Computed values

SnH4 (C2/c, no. 15)
functional: HSE06+D3
computed Eg: 6.3 eV

HfZrTiO6 (P3m1)
functional: rVV10
computed Eg: 2.1 eV

Al3GaInP5 (Imm2, no. 44)
functional: r2SCAN+D3(BJ)-ATM
computed Eg: 1.8 eV

ordered SnS0.5Se1.5 (Pm, no. 6)
functional: rVV10
computed Eg: 0.3 eV

SnBr2 (C2/m, no. 12), +0.75% uniaxial deformation along [100]
functional: DD-PBE0+SOC
computed Eg: 2.7 eV
expt.: unstrained SnBr2 (Pnma): band gap = 3.4 eV (powder, 300 K, diffuse reflectance)

Ca3Ta2O8 (R-3m)
functional: r2SCAN+D3(BJ)
computed Eg: 4.8 eV

orthorhombic CuGeO3
functional: HSE06+D3(BJ)
remark: not the ground state
computed Eg: 3.4 eV
expt.: optical gap = 3.5 eV (roughly, at an unstated temperature, from the absorption edge)

La3YSc2Se3S3 (Cm)
functional: LDA
computed Eg: 0.0 eV

BaAl2O4 (P6322)
functional: LDA
computed Eg: 3.8 eV
expt.: BaAl2O4 (P63): optical gap = 6.5 eV (roughly, at 10 K, by ultraviolet excitation spectroscopy, on a powder)

La4Ca3O9 (R32, no. 155)
functional: PBEsol
computed Eg: 3.2 eV

ordered Cd0.5Zn0.5S (R3m, no. 160), -1.6% uniaxial deformation along [0001]
functional: AM05
computed Eg: 1.6 eV

SnRbTe2F (P2_1/m, no. 11)
functional: HSE06
computed Eg: 0.0 eV

fluorite-type NiSi2, -2.25% (110) biaxial strain
functional: HSE06
computed Eg: 0.0 eV

Sn3HgPb2Se6 (C2/m, no. 12)
functional: r2SCAN0
computed Eg: 1.2 eV

Ba2SrS3 (P-3m1)
functional: MS0
computed Eg: 2.8 eV

B3As2Sb (P3m1, no. 156), -0.75% (10-10) biaxial strain
functional: B3PW91
computed Eg: 1.8 eV

Sn2Hf (I4/mcm, no. 140)
functional: optPBE-vdW
computed Eg: 0.0 eV

AlGa3PSb3 (Pmm2, no. 25)
functional: PBEsol
remark: doubtful: the gap is so narrow that the bands may be crossed or inverted
computed Eg: 0.1 eV

GaAl3P2Bi2 (R3m), -0.75% biaxial strain in the (0001) plane
functional: HSE03
computed Eg: 0.0 eV

elpasolite LuNaCs2F6
functional: DD-RSH-CAM
computed Eg: 13.1 eV

PtBa2H4 (I4/mmm, no. 139)
functional: B3PW91
computed Eg: 2.8 eV

ordered Mg0.5Zn1.5Pd (P6/mmm, no. 191)
functional: HSEsol
computed Eg: 0.0 eV

Al3RuNb2 (R-3m, no. 166)
functional: HSE06
computed Eg: 0.0 eV

NbHfK2O6 (Fm-3m, no. 225)
functional: HSE06
computed Eg: 0.0 eV

ZnLiNaSeS (Cm, no. 8)
functional: HSE06
computed Eg: 2.5 eV

ZnPd2Ta (Fmmm, no. 69)
functional: HSE06
computed Eg: 0.0 eV

AlZnNi (Pmmm, no. 47)
functional: HSE06
computed Eg: 0.0 eV

WVSi2C4 (P3m1, no. 156), lattice parameters set to HfWSi2C4 values
functional: MS-PBEl
computed Eg: 0.0 eV

Ga3InP3As (Amm2, no. 38), -1% uniaxial deformation along [001]
functional: PBEsol+D3+SOC
computed Eg: 0.8 eV

YCuTe2 (R3m, no. 160), lattice parameters set to CuInTe2 values
functional: PBEsol
remark: doubtful: the gap is so narrow that the bands may be crossed or inverted
computed Eg: 0.1 eV
expt.: unstrained YCuTe2 (low-temperature trigonal, P-3m1): band gap = 0.6 eV (ceramic)

Al2MgO4 spinel
functional: PBEsol
computed Eg: 5.2 eV

Al2CO (P-4m2, no. 115)
functional: RS-DDH
computed Eg: 2.2 eV